DFT results

compound; space group; case; theory; volume per atom [A^3/atom]; measured
LaCo2Ge2; #139; -; DFT-LDA; 16.2; -
FeCoNi; #44; -; DFT (PBEsol); 10.7; -
lithium tantalate (LiTaO3); #127; -; SevenNet-l3i5 (machine-learned potential); 11.7; LiTaO3 (R3c): volume 10.56 Å³/atom (diffraction)
zinc-blende GaSb; F-43m; -; r²SCAN+D4; 28.5; -
Co4NiSi10; R-3m; -3% biaxial strain in the (10-10) plane; PET-OMat-S (machine-learned potential); 12.5; -
ZrTi3O8; #8; -; CHGNet 0.3.0 (machine-learned potential); 13.0; -
berlinite aluminum phosphate; -; -; DFT (PBE); 13.8; volume 12.86 Å³/atom (diffraction)
Hf3Ru3As2P; #174; (11-20) biaxial strain, ε = +3%; DFT (PBEsol); 16.0; -
Pt6GeTa; P4/mmm; at 1.5 GPa; PET-OMat-S (machine-learned potential); 15.7; -
gallium-II; #220; (111) biaxial strain, ε = +0.5%; DFT (PBE); 18.9; unstrained Ga (Cmcm): volume 18.63 Å³/atom (220 K, diffraction)
In2GaSb2As; #8; -; PET-MAD-S 1.6 (machine-learned potential); 30.6; -
TiGe; #194; wurtzite-type initial configuration; DFT (PBEsol); 20.9; -
CdHg3S3Te; Pmm2; -; MACE-MPA-0 (machine-learned potential); 23.7; -
ScIn2GaN4; #156; -; DFT (PBEsol); 14.1; -
Mg2ZnSn2; #13; -; PET-OMAD-S (machine-learned potential); 23.2; -
TaTe2; P63/mmc; -; PBE+D3(BJ); 25.8; TaTe2 (C2/m): volume 26.32 Å³/atom (diffraction)